Computed values

Calculations on NbOBr3 (Imm2) with r2SCAN+D4 yield a formation energy of -1.57 eV per atom. Measurements on NbOBr3 (phase not stated) find a formation enthalpy of -179.3 kcal/mol (298 K).
With HSE06, we obtain for KLi2BN2 (I4/mmm) a formation energy of -0.74 eV per atom.
With r2SCAN+rVV10, we obtain for KSeCN (P-1) a formation energy of -0.40 eV per atom.
With r2SCAN, we obtain for PbBiO2Br (Amm2) a formation energy of -1.27 eV per atom.
With r2SCAN+rVV10, we obtain for Pt2Te3 (R-3m) a formation energy of -0.41 eV per atom.
With r2SCAN, we obtain for CsBrF (P4/mmm) a formation energy of -1.93 eV per atom.
Calculations on YPtP (P-6m2) with HSE06 yield a formation energy of -1.55 eV per atom.
Calculations on B20 PtAl (P213) with PBEsol yield a formation energy of -1.05 eV per atom. When it is measured, the formation enthalpy is -199.9 kJ/mol (quoted from the de Boer and Pretorius compilations).
With r2SCAN, we obtain for CuPS (C2221) a formation energy of -0.26 eV per atom.
Calculations on ZrGeSb (Pnma) with PBEsol yield a formation energy of -0.64 eV per atom.
With r2SCAN, we obtain for Li2CaTiO4 (I-42m) a formation energy of -2.92 eV per atom.
Calculations on NaScGeO4 (Pnma) with r2SCAN yield a formation energy of -2.56 eV per atom.
Calculations on Ti3AlC (Pm-3m) with r2SCAN yield a formation energy of -0.67 eV per atom.
Calculations on FrLi(N3)2 (I-42d) with r2SCAN+rVV10 yield a formation energy of -0.20 eV per atom.
Calculations on Zr6MoSb2 (P-62m) with PBEsol yield a formation energy of -0.49 eV per atom.
Calculations on WRhPt (Pnma) with r2SCAN yield a formation energy of -0.32 eV per atom.
With r2SCAN, we obtain for W2Te3O15 (P2/c) a formation energy of -1.47 eV per atom.
Calculations on ilmenite NaSbO3 (R-3) with HSE06 yield a formation energy of -1.64 eV per atom.
Calculations on CaAl2Te4 (I-4) with r2SCAN yield a formation energy of -0.90 eV per atom.
With r2SCAN, we obtain for Ba2PtGa (R3m) a formation energy of -0.71 eV per atom.
With r2SCAN+D4, we obtain for tetradymite (Bi2Te2S) a formation energy of -0.34 eV per atom.
Calculations on Re2Be (P63/mmc) with r2SCAN yield a formation energy of 0.03 eV per atom.
With r2SCAN, we obtain for NaCa2N (P-3m1) a formation energy of -0.66 eV per atom.
Calculations on LiCuI2 (I-42d) with r2SCAN yield a formation energy of -0.78 eV per atom.
Calculations on bcc Nb with r2SCAN yield a formation energy of 0.00 eV per atom.
With r2SCAN, we obtain for Mg2Pd5Zn3 (Cmmm) a formation energy of -0.65 eV per atom.
With r2SCAN, we obtain for Y2MgZrSb2 (P-4m2) a formation energy of -0.86 eV per atom.
With r2SCAN+D4, we obtain for HgGaCl4 (P-1) a formation energy of -1.18 eV per atom.
Calculations on PON (Cc) with HSE06 yield a formation energy of -1.22 eV per atom. In experiments on PON (alloy, I-42d), the formation enthalpy is -371.7 kJ/mol (298 K, high-temperature solution calorimetry in sodium molybdate melt).
With PBE, we obtain for Lu2IrH3I2 (P3m1) a formation energy of -0.76 eV per atom.
Calculations on Tl2Te3 (Cmcm) with r2SCAN yield a formation energy of -0.19 eV per atom. In the lab, Tl2Te3 (C2/c) shows a formation enthalpy of -90.2 kJ/mol, or -0.187 eV per atom (at 298 K, by electromotive force measurements).
With r2SCAN+rVV10, we obtain for Sr2HgAs2 (Pmmn) a formation energy of -1.06 eV per atom.